DFT results

We ran PBE+D3 on GaAl2N3 in Cmc21, No. 36 ([010], [100] shear strain component = +4.5%) and found that its computed band gap is 3.47 eV. In the lab, GaAl2N3 (alloy, P63mc) shows a band gap of 4.87 eV (film, optical transmittance and reflectance).
When YScInN3 in P3m1 is calculated with PBE, the computed band gap is 1.19 eV.
When NaCl-type CsF (+1% equibiaxial strain in (001)) is calculated with HSE06@PBE, the computed band gap is 7.44 eV. When unstrained CsF (Fm-3m) is measured, the band gap is 9.9 eV.
We ran PBEsol0 on ordered CdS0.75Te0.25 in P3m1, No. 156 and found that its computed band gap is 1.06 eV.
When chalcopyrite CuGaSe2 ([110] axis strained uniaxially by +0.5%) is calculated with mBJ, the computed band gap is 1.03 eV. When unstrained CuGaSe2 (chalcopyrite, I-42d) is measured, the band gap is 1.67 eV.
When SiO2 in P6222, No. 180 is calculated with r²SCAN+D3(BJ), the computed band gap is 6.14 eV. As measured, SiO2 (amorphous, fused silica) has a band gap of 9.0 eV (298 K).
We ran GW (G0W0@PBE) on ordered GaP0.25As0.75 in Cm, No. 8 and found that its computed band gap is 1.23 eV. When GaP0.25As0.75 (alloy, F-43m) is measured, the band gap is 1.72 eV (film, photoluminescence).
When K2PdF4 in P4/mmm, No. 123 is calculated with PBEsol, the computed band gap is 1.36 eV.